DFT results

1. rhombohedral LaYSiSe [R3m]: PET-MAD-S 1.6 (machine-learned potential) energy of formation -1.5 eV/atom
2. trigonal AlBNP [P3m1], (0001) in-plane biaxial strain of -0.75%: PET-OMAD-S (machine-learned potential) energy relative to the unstrained cell 1.641 meV/atom, mean in-plane stress, positive in tension -3.131 GPa
3. B3 BeSe: DFT (LDA) volume 17 Å³/atom
4. half-Heusler ZrPdSn, (111) in-plane biaxial strain of +1%: hybrid DFT (HSE06) calculated band gap 0.6 eV
5. alpha-MoCl₃: DFT (r2SCAN) net moment 0.0 μB/atom
6. cubic MnNi₇ [Fm-3m]: DFT (r2SCAN) net moment 1.1 μB/atom
7. rhombohedral Ba₂BiNbO₆ [R-3], (0001) in-plane biaxial strain of -2%: DFT (r2SCAN) lowest optical phonon at the zone centre (negative if imaginary) -63.32 cm⁻¹, mean electronic relative permittivity 5.445, long-wavelength refractive index (mean over directions) 2.333, birefringence (extraordinary less ordinary index) -0.003
8. cubic Sr₈Co₃Ru [Pm-3m]: DFT (LDA) (remark: doubtful) net moment 0.2 μB/atom
9. Ag4SiGeSe6 [Cm]: DFT (r2SCAN) lowest optical phonon at the zone centre (negative if imaginary) 14.38 cm⁻¹
10. hexagonal Ti₃Ru₂CoAl₃ [P-62m]: DFT (r2SCAN) density of states within about 0.2 eV of the Fermi level 0.642 states/eV per atom
11. perovskite LaScO₃, uniaxial strain ∥ [010]: +2.4%: r2SCAN+D3(BJ)-ATM lowest optical phonon at the zone centre (negative if imaginary) 92.54 cm⁻¹, mean electronic relative permittivity 4.625, long-wavelength refractive index (mean over directions) 2.151; vs experimental value: LaScO3 (Pnma): refractive index 2.15 (film, ellipsometry at 400 nm)
12. orthorhombic CdPb₄S₅ [Immm]: DFT (r2SCAN) density 7.203 g/cm³, mean distance to the nearest neighbour 2.852 Å, lattice constant a 4.116 Å, lattice constant b 5.928 Å, lattice constant c 20.81 Å, mean distance from the Cd site to its 6 nearest neighbours 2.819 Å
13. galena (PbS) [Fm-3m], +4.5% shear strain between [110] and [001]: mBEEF calculated smallest direct gap 0.753 eV; vs experimental value: unstrained PbS (rocksalt, Fm-3m): smallest direct gap 0.41 eV (300 K)
14. monoclinic RbKO₂ [C2/c]: DFT (PBEsol) (remark: doubtful) hole mass (harmonic mean over directions) 4.306 m_e
15. monoclinic NaAsS₂ [Cc]: r2SCAN+D3(BJ) mean electron mass 0.57 m_e
16. ScIn2GaN4 [C2/m]: DFT (r2SCAN) lowest optical phonon at the zone centre (negative if imaginary) 90.56 cm⁻¹, mean electronic relative permittivity 8.620, long-wavelength refractive index (mean over directions) 2.936